orthorhombic Ni5Ge(100) surface (space group Cmmm) (3.5 Å film) was studied in PBEsol, where its theoretical electronic band gap equals 0.0 eV.

Within TM, tetragonal Mg2TiAu3(101) surface (space group P4/mmm) (12.1 Å film) is found to have a WF of 4.0 eV.

Within r2SCAN, Au-site Cd (Cd_Au) in hexagonal Hf3Ir2Au3 (space group P-62m) (1 in 9) is found to have a cell length a of 7.308 angstrom, a c-axis length of 3.170 angstrom, an average distance from the dopant site to its 12 nearest neighbors of 3.066 angstrom and a relative variation of the volume per atom of 0.742 %.

tetragonal CoPd3Ni4(100) surface (space group I4/mmm) (7.4 Å film) was studied in HISS, where its theoretical electronic band gap equals 0.0 eV.

Within HSE06, rhombohedral KMg2Cd2As3(11-20) surface (space group R-3m) (4.4 Å film) is found to have an average nearest-neighbor distance of 2.691 angstrom, an extent of the slab's atomic coordinates along the surface normal of 3.077 angstrom and a shortest interatomic distance d_min of 2.571 angstrom.

hexagonal InGaSeTe (space group P6_3mc) was studied in r2SCAN+rVV10, where its E_form equals -0.5 eV per atom.

Within BEEF-vdW, Te-site Sb (Sb_Te) in monoclinic Pb4SSe2Te (space group P2/m) (1 in 4) (remark: doubtful: it includes the strain energy of another functional's geometry) is found to have a substitutional energy of 1.5 eV.

orthorhombic WSTe (space group Imm2) was studied in GW (G0W0@r2SCAN), where its theoretical electronic band gap equals 1.1 eV.

Within HSE06, a film, in (110) orientation, of MgMnRhPt (about 9 Å thick, with Zn for the outermost Mg) is found to have a net magnetization of 1.2 μ_B/atom.

The neutral Au self-interstitial (Au_i) in tetragonal Sr2PtAuN (space group P4/mmm) (30-atom cell, from the pure elements) was studied in HSE06 (remark: doubtful: it includes the strain energy of another functional's geometry), where its formation energy equals 1.4 eV.

Within WC, LuPO4 (space group P4/nbm) is found to have a theoretical electronic band gap of 4.4 eV. When LuPO4 (I41/amd) is measured, the optical gap is 8.6 eV (host exciton creation energy).

tetragonal MgHgSi2P4 (space group I-4) was studied in LDA, where its directional harmonic mean hole mass ⟨1/mh*⟩⁻¹ equals 0.373 m₀, its Voigt–Reuss–Hill shear modulus equals 39.18 GPa, its Young's modulus (Voigt–Reuss–Hill average) equals 102.4 GPa, its C11 equals 128.6 GPa, its C12 equals 69.38 GPa and its C13 equals 71.96 GPa.

LaFeSnN (space group P4/nmm) was studied in PBEsol, where its cell length a equals 3.802 angstrom, its c-axis length equals 9.868 angstrom, its D_calc equals 7.623 g cm⁻³, its average nearest-neighbor distance equals 2.308 angstrom and its Fe–neighbour distance averaged over the 8 closest atoms equals 2.617 angstrom.

Within HISS, rhombohedral Sc4Ag2InAl (space group R-3m) is found to have an average DOS within approximately ±0.4 eV of the Fermi level of 0.438 states/eV per atom.

monoclinic Pd2Zn3Al2 (space group C2/m) was studied in PBEsol, where its V/N equals 14 A^3/atom.

rhombohedral RbIrTe2 (space group R-3m) was studied in PET-OMAD-S (machine-learned potential), where its Voigt–Reuss–Hill shear modulus equals 21.22 GPa, its Young's modulus (Voigt–Reuss–Hill average) equals 55.44 GPa, its C11 equals 112.1 GPa, its C12 equals 37.24 GPa, its C13 equals 27.99 GPa and its C33 equals 52.43 GPa.

Within HSE06, monoclinic Pb4SnSe2Te3(010) surface (space group C2/m) (6.7 Å film) (remark: doubtful: it includes the strain energy of another functional's geometry) is found to have a surface energy γ of 0.4 J/m².

Cd-site Bi (Bi_Cd) in trigonal CdHg2ZnS4 (space group P3m1) (1 in 4) was studied in HSE06 (remark: doubtful: it includes the strain energy of another functional's geometry), where its substitutional energy equals 2.7 eV.

Ti2InN MAX phase(10-10) surface (7.9 Å film) was studied in HISS, where its average DOS within approximately ±0.2 eV of the Fermi level equals 0.498 states/eV per atom.

hexagonal MgLaCu(10-10) surface (space group P-62m) (19.8 Å film) was studied in LDA, where its average DOS within approximately ±0.2 eV of the Fermi level equals 1.024 states/eV per atom.

hexagonal Ca2HfIr3(10-10) surface (space group P6_3/mmc) (14.7 Å film) was studied in PBEsol, where its WF equals 3.3 eV.

Within HSE06, the (001) surface of CaMn4Ge6 (space group I-42m) (8.7 Å film) is found to have an average DOS within approximately ±0.2 eV of the Fermi level of 0.380 states/eV per atom, a spin polarization around the Fermi energy of -34.64 % and a largest local magnetic moment (spin contribution) of 3.535 Bohr magnetons.

Within SevenNet-l3i5 (machine-learned potential), tetragonal La2Pd2Sn (space group P4/mbm) is found to have a C44 of 15.56 GPa, a ν (Hill average) of 0.402, an isotropic aggregate VP of 3.357 km s⁻¹, a S-wave velocity of the polycrystalline material of 1.360 km s⁻¹ and an elastic Debye temperature θD of 156.9 K.

monoclinic V3S4(110) surface (space group C2/m) (12.2 Å film) was studied in PBEsol (remark: not the ground state), where its WF equals 4.9 eV.